HfSnS$_{3}$Se [P3m1, #156] by HSE06 hybrid DFT → calculated band-gap energy 1.23 eV
Ga$_{2}$Si$_{2}$O$_{7}$ [C2/c, #15] by TPSS → electron effective mass m* 0.39 m_e
W$_{4}$BS [I$\bar{4}$m2, #119] by DFT (PBE) → density of states N(E) averaged over approximately E$_{F}$ ± 0.2 eV 0.626 states/eV per atom
Au$_{3}$AgIn [P3m1, #156] by PET-OMat-S (machine-learned potential) (remark: without LO-TO splitting) → maximum zone-center phonon frequency (no LO-TO splitting) 141 cm⁻¹
Zr$_{2}$NTe [Pmm2, #25], (100) plane strained biaxially by -1.5% by DFT (PBE) → cell volume per atom 18.0 Å³ per atom
ScAlGa$_{2}$N$_{4}$ [Pm, #6] by DFT (PBE) → cell volume per atom 12.2 Å³ per atom
fluorite PrO2 [Fm-3m] by PET-OMat-S (machine-learned potential) → cell volume per atom 15.6 Å³ per atom [experiment: volume = 13.08 Å³/atom (diffraction)]
Y$_{2}$CO [R$\bar{3}$m, #166] by MACE-MPA-0 (machine-learned potential) → lowest q = 0 optical phonon frequency ν$_{opt}$ (minus sign if imaginary) 121.6 cm⁻¹
rhombohedral LiNbO$_{3}$ [R3c, #161] by AM05 (remark: doubtful) → electron effective mass m* 1.09 m_e
rhombohedral perovskite CsGeCl$_{3}$, at the lattice parameters of CsGeBr$_{3}$ by PBEsol+D3 → calculated lowest direct band-gap energy E$_{dir}$ 1.731 eV
B20 NiSi by DFT (PBEsol) → a-axis length 4.469 angstrom, crystal density 6.457 g/cm^3, ⟨d$_{NN}$⟩ 2.342 angstrom, shortest Ni–X distance (X any atom) 2.342 angstrom [experiment: NiSi (B31 (MnP type), Pnma): density = 5.86 g/cm³]
TiMo$_{2}$Si$_{2}$C$_{5}$ [R3m, #160] by DFT (PBE) → a-axis length 3.178 angstrom, c lattice constant 40.89 angstrom, crystal density 4.959 g/cm^3, ⟨d$_{NN}$⟩ 1.946 angstrom, shortest center-to-vertex distance in the Ti coordination polyhedron 1.982 angstrom, first-shell Ti bond distance (max.) 2.122 angstrom
Li2PbGeS4 [I-4] by PBE+D3(BJ) → hole eff. mass (directional harmonic avg.) 0.882 m_e
moschelite (HgI) [I4/mmm, #139] by rev-vdW-DF2 → cell volume per atom 35.6 Å³ per atom [experiment: volume = 34.92 Å³/atom (150 K, diffraction)]
Ge$_{3}$SiO$_{8}$ [C2, #5], (010) plane strained biaxially by -1.6% by DFT (PBE) → first-shell Si bond distance (max.) 1.636 angstrom, strain component in the direction normal to (010) 0.667 %
ZrTi3O8 [C2/m], at 12 GPa by DFT-LDA → a-axis length 8.854 angstrom, b-axis length 5.955 angstrom, c lattice constant 4.610 angstrom, crystal density 4.958 g/cm^3, ⟨d$_{NN}$⟩ 1.923 angstrom, shortest center-to-vertex distance in the O coordination polyhedron 1.901 angstrom
WMoS$_{4}$ [P$\bar{6}$m2, #187], at p = 4 GPa by GLLB-SC → calculated band-gap energy 0.92 eV [experiment: WMoS4 (alloy, P63/mmc) at ambient pressure: band gap = 1.4 eV (photoluminescence at ambient conditions)]
rutile GeO$_{2}$, (001) plane strained biaxially by +0.75% by HSE06 hybrid DFT → calculated band-gap energy 2.65 eV [experiment: unstrained GeO2 (rutile, P42/mnm): band gap = 4.68 eV]
Ti3W3C2N4 [P3m1] by DFT-LDA → ΔH$_{f}$ -1.03 eV atom⁻¹
HfTiO$_{4}$ [R$\bar{3}$m, #166] by DFT (PBEsol) → crystal density 8.161 g/cm^3, ⟨d$_{NN}$⟩ 2.088 angstrom, a-axis length 3.491 angstrom, c lattice constant 16.79 angstrom, average nearest-neighbor distance at the 8-coordinate Ti site 2.097 angstrom [experiment: HfTiO4 (Pbcn): density = 7.21 g/cm³]
ZrMoN$_{2}$ [R$\bar{3}$m, #166] by DFT-LDA → density of states N(E) averaged over approximately E$_{F}$ ± 0.2 eV 0.531 states/eV per atom, average Fermi velocity 4.851 10⁵ m/s
rocksalt LiF by GW (G0W0 from LDA) → calculated band-gap energy 14.08 eV [experiment: band gap = 13.7 eV (single crystal, optical absorption)]
W$_{2}$S$_{3}$Se, 2D slab, in-plane strain: +4%, biaxial by DFT (PBE) → electron effective mass m* 0.28 m_e
NiO [P42/mmc] by SevenNet-0 (machine-learned potential) → lowest q = 0 optical phonon frequency ν$_{opt}$ (minus sign if imaginary) -270.2 cm⁻¹
InSc$_{2}$BN$_{4}$ [Cm, #8] by GW (G0W0 from PBE) → calculated lowest direct band-gap energy E$_{dir}$ 1.488 eV
Cd$_{6}$HgTe$_{7}$ [R3m, #160], under uniaxial strain of +1.5% in the [0001] direction by DFT (PBE) → strain energy 1.193 meV/atom, uniaxial tensile stress (negative in compression) 0.712 GPa
zincblende CuCl [F$\bar{4}$3m, #216], under uniaxial strain of -2% in the [001] direction by MACE-MPA-0 (machine-learned potential) → cell volume per atom 20.0 Å³ per atom [experiment: unstrained CuCl (F-43m): volume = 19.90 Å³/atom (diffraction)]
Pb$_{2}$FeTaO$_{6}$ [P4/mmm, #123], +5.4% shear, axes [110] and [001] by AM05 (remark: not the ground state) → density of states N(E) averaged over approximately E$_{F}$ ± 0.2 eV 0.287 states/eV per atom, spin polarization around the Fermi energy -44.39 %, maximum atom-resolved spin moment 3.120 Bohr magnetons [experiment: unstrained Pb2FeTaO6 (alloy, R3m): ordered moment = 3.08 μB (for Fe, 10 K, neutron powder diffraction)]
TiSi$_{3}$O$_{8}$ [C2/m, #12] by DFT (PBE) → cell volume per atom 8.7 Å³ per atom
MgLu$_{2}$TiO$_{6}$ [P4/mmm, #123] by r2SCAN meta-GGA → cell volume per atom 11.1 Å³ per atom
GeSi$_{3}$ [P3m1, #156], ε = +1.6% along [0001], all other strain components zero by GFN1-xTB (tight binding) (remark: without LO-TO splitting) → maximum zone-center phonon frequency (no LO-TO splitting) 435 cm⁻¹ [experiment: Si0.75Ge0.25 (diamond-type random alloy, Fd-3m): highest zone-centre phonon = 502 cm⁻¹ (film, 300 K, Raman scattering)]
BN [Fmm2], -3% uniaxial strain along [001] by GW (G0W0 from PBEsol) → calculated band-gap energy 5.16 eV [experiment: unstrained BN (hexagonal, P63/mmc): band gap = 5.97 eV (bulk)]